First-principles data

r2SCAN run on CoAl6 in Cmcm, #63 finished: magnetic moment = 0.00 μB/atom
r2SCAN run on beta-NaVO3 in Pnma, #62 finished: bulk modulus = 37 GPa
HSE06 run on Bi3NbO7 in C222_1, #20 finished: computed minimum direct band gap = 3.19 eV, computed fundamental gap including spin–orbit effects = 2.87 eV, ρ_calc = 8.48 g cm⁻³, energy above the lowest-energy combination of other phases = 22 meV per atom
HSE06, as a correction to r2SCAN+rVV10 run on YScRh2Te2(110) in I-42d, #122 (remark: about 0.3 eV more on a face of like energy) finished: IP (HSE06, most stable facet) = 3.50 eV, electron affinity (EA) from the HSE06 hybrid functional = 2.48 eV
r2SCAN run on Sc3NiZn2N in Fd-3m, #227 finished: ρ_calc = 5.44 g cm⁻³, energy above the lowest-energy combination of other phases = 58 meV per atom, cohesive energy of the solid = 4.38 eV per atom, total density of states (TDOS) at EF = 0.75 per eV per atom
r2SCAN run on YPt12Zn3 in Im-3m, #229 finished: mean atomic volume = 15.4 Å³/atom
r2SCAN run on Ac2InO2 in I4/mmm, #139 finished: mean atomic volume = 26.3 Å³/atom
r2SCAN+rVV10 run on Li2HgSnTe4 in I-42m, #121 finished: elastic shear modulus = 11 GPa, modulus of elasticity = 29 GPa
r2SCAN+rVV10 run on Cu5Be2B5Te12 in I-4, #82 finished: magnetic moment = 0.00 μB/atom
r2SCAN run on PdZr8SbAs3Te8 in R-3m finished: elastic shear modulus = 31 GPa, modulus of elasticity = 79 GPa
HSE06, as a correction to r2SCAN+rVV10 run on Nb2Mo3O14(010) in Imm2, #44 (remark: the crystal distorts in a learned potential) finished: IP_HSE06 = 9.48 eV, EA (HSE06, most stable surface) = 6.95 eV
r2SCAN run on BaCa3Te4O16 in P2, #3 finished: bulk modulus = 86 GPa
r2SCAN run on Sn6As4OS in Cm, #8 finished: ρ_calc = 6.18 g cm⁻³, cohesive energy of the solid = 3.30 eV per atom, total density of states (TDOS) at EF = 0.37 per eV per atom
r2SCAN+rVV10 run on LiCa2AsSe in P6_3/mmc, #194 finished: mean atomic volume = 22.6 Å³/atom
r2SCAN run on zircon-type LaVO4(100) finished: surface energy = 0.52 J m⁻²
r2SCAN run on Fe2Pt3Al in C2/m, #12 finished: computed VBM–CBM gap = 0.00 eV
r2SCAN run on Sc4TiN5 in I4/mmm finished: degree of elongation of the equilibrium particle shape = 1.01, ECS flatness = 1, weighted surface energy of the Wulff shape = 1.33 J m⁻², formation energy E_f of 5 nm NPs = -1.987 eV per atom, sphericity (Wulff construction) = 0.81
r2SCAN run on KAl7Si2F30 in P-3, #147 finished: E_form = -3.71 eV per atom
r2SCAN run on HfTiC2 in R-3m, #166 finished: ρ_calc = 9.16 g cm⁻³, energy above the lowest-energy combination of other phases = 48 meV per atom, cohesive energy of the solid = 7.57 eV per atom, total density of states (TDOS) at EF = 0.12 per eV per atom
a search for hops corrected in HSE06 (with a learned potential, which alone relaxed some or all structures) run on Li6O(AsO4)Cl in F-43m, #216, ion: Li, by: vacancy, directions: 3 finished: activation energy for lithium migration in all three dimensions by the vacancy mechanism, calculated with HSE06 = 0.29 eV
HSE06 run on SmInO3 in Pnma, #62 (remark: 4f levels left out) finished: computed VBM–CBM gap = 4.25 eV; vs observed: band gap = 4.12 eV (orthorhombic perovskite, ceramic, diffuse reflectance spectroscopy)
r2SCAN+U run on Cr2GeSb4O13 in P-1, #2 finished: mean atomic volume = 11.8 Å³/atom
RPBE against the same mixture relaxed again run on Cs2Ba4CuZn4Ge4Si25 in I-4, compare: mixture finished: RPBE energy relative to the mixture of competing phases = 34 meV per atom
r2SCAN run on W5ReC6 in P-62m, #189 finished: bulk modulus = 412 GPa